Q: What does HSE06 hybrid DFT give for NaHgSbSe4 (I-4)?
A: The C33 is 19.19 GPa, the C44 is 6.12 GPa, the Hill-averaged Poisson ratio is 0.360, the longitudinal wave speed c_L in a polycrystal is 2.136 km/s, the S-wave velocity of the polycrystalline material is 0.998 km/s and the θ_D from elastic constants is 103.5 K.

Task: estimate the DFT-LDA result for CsLi3Br4 (Pm-3m) (remark: doubtful: the cell and its end members may not have kept one structure).
Answer: enthalpy of mixing ΔH_mix from the Fm-3m end members LiBr and CsBr 321.8 meV atom⁻¹

Task: estimate the PET-OMat-S (machine-learned potential) result for rocksalt AlP.
Answer: Γ-point frequency of the computational cell's topmost phonon branch 334.1 cm-1

Q: What does HLE17 give for AlSb (F-43m)?
A: The calculated bandgap energy is 1.59 eV.
When it is measured, the band gap is 1.6 eV.

Q: What does LAK give for MoAl4 (I4/m)?
A: The near-Fermi-level density of states (DOS, window half-width ≈ 0.2 eV) is 0.471 states/eV per atom.

Q: What does GGA-PBEsol give for monoclinic AgCa2Br5 (C2/c, no. 15)?
A: The minimum optical phonon frequency ω_min at the Γ point (imaginary modes negative) is 15.66 cm-1, the mean high-frequency relative permittivity is 4.384 and the mean long-wavelength refractive index is 2.094.

Q: What does MACE-MPA-0 (machine-learned potential) give for tetragonal Tl4SbAsBi2 (I-4, no. 82)?
A: The G_H is 6.07 GPa, the Young's modulus (Voigt–Reuss–Hill average) is 17.07 GPa, the C11 is 35.99 GPa, the C12 is 27.02 GPa, the C13 is 26.82 GPa and the C33 is 37.97 GPa.

Q: What does GGA-PBEsol give for rhombohedral Sc6CoO12 (R-3, no. 148) (remark: without LO-TO splitting)?
A: The highest Γ-point phonon frequency is 660 cm-1.

Task: estimate the GGA-PBEsol result for orthorhombic NiAg5 (Cmmm, no. 65).
Answer: average volume per atom 15.6 Å^3/atom

Q: What does r2SCAN+D4 give for low cristobalite (SiO2)?
A: The calculated E_g (direct) is 6.235 eV.
In experiments on SiO2 (P42/mnm), the optical gap is 8.75 eV (single crystal, 290 K, optical absorption threshold).

Task: estimate the r2SCAN+SOC result for Y2Cu3Si (R-3m).
Answer: formation energy from the elements -0.35 eV/atom

Task: estimate the TPSS result for tetragonal MgTaPt2 (P4/mmm, no. 123).
Answer: formation energy from the elements -0.72 eV/atom

Q: What does GGA-PBEsol give for Ba2CoAgC (P4/mmm) (at 1.5 GPa) (remark: without LO-TO splitting)?
A: The highest Γ-point phonon frequency is 708 cm-1.

Task: estimate the GGA-PBEsol result for orthorhombic ScIn2N3 (Imm2, no. 44).
Answer: minimum optical phonon frequency ω_min at the Γ point (imaginary modes negative) 105.4 cm-1

Q: What does MS1 give for tetragonal Ag2RhCu (P4mm, no. 99)?
A: The near-Fermi-level density of states (DOS, window half-width ≈ 0.2 eV) is 0.696 states/eV per atom, the avg. Fermi velocity v_F is 4.181 10⁵ m/s, the spin polarization near E_F is -41.76 % and the highest spin magnetic moment among all atomic sites is 0.667 Bohr magnetons.

Task: estimate the MACE-MPA-0 (machine-learned potential) result for tetragonal Sn4Se5 (I4/m, no. 87).
Answer: C44 10.92 GPa, Hill-averaged Poisson ratio 0.299, longitudinal wave speed c_L in a polycrystal 3.196 km/s, S-wave velocity of the polycrystalline material 1.711 km/s and θ_D from elastic constants 187.7 K

Task: estimate the r2SCAN+D3(BJ) result for orthorhombic K2CuI (Cmcm, no. 63).
Answer: formation energy from the elements -0.68 eV/atom

Q: What does GGA-PBEsol give for BaSrW2O8 (I-4)?
A: The mean high-frequency relative permittivity is 3.585, the mean long-wavelength refractive index is 1.893 and the Δn (n_e − n_o) is 0.007.

Task: estimate the r2SCAN meta-GGA result for monoclinic InAl4As2Sb3 (Cm, no. 8) (+2% axial strain in the [010] direction).
Answer: average volume per atom 27.9 Å^3/atom

Task: estimate the OFR2 result for tetragonal Li2MgSiSe4 (I-4, no. 82).
Answer: formation energy from the elements -1.02 eV/atom

Q: What does MACE-MPA-0 (machine-learned potential) give for hexagonal Sc2PBi (P63/mmc, no. 194) (under 1.5 GPa pressure)?
A: The minimum optical phonon frequency ω_min at the Γ point (imaginary modes negative) is 56.65 cm-1.

Task: estimate the GGA-PBEsol result for LiIrO2 (P-3m1) (remark: without LO-TO splitting).
Answer: highest Γ-point phonon frequency 528 cm-1

Task: estimate the r2SCAN meta-GGA result for hexagonal HfMoSi (P-62m, no. 189) (at the lattice parameters of TaMoSi).
Answer: near-Fermi-level density of states (DOS, window half-width ≈ 0.2 eV) 0.871 states/eV per atom

Q: What does r2SCAN meta-GGA give for tetragonal HfSnO4 (I41/amd, no. 141)?
A: The theoretical density is 7.744 g/cm3, the average distance from each atom to its closest neighbor is 1.962 Å, the lattice constant a is 6.736 Å, the cell parameter along the c axis is 6.828 Å and the mean bond length between the Sn site and its 4 nearest neighbours is 1.937 Å.